First-principles data

Compound & Space group & Method & Mean atomic volume [Å^3/atom] & lab value \\
\hline
cubic Ru4CrTa3 & No. 229 & r²SCAN & 15.3 & - \\
Sn3Pb5 & P-43m & HSE06 & 39.2 & - \\
cubic rubidium hexafluorohafnate(IV) & No. 225 & mBEEF & 19.2 & Rb2HfF6 (P-3m1): volume = 17.43 Å³/atom (diffraction) \\
rhombohedral GaYCO & No. 166 & r²SCAN & 13.7 & - \\